C8H9BrN2O (P21): calculated and measured properties

Volume
- calculated, r2SCAN+rVV10: 9.83 Å³/atom
- expt.: 10.52 Å³/atom (296 K, diffraction)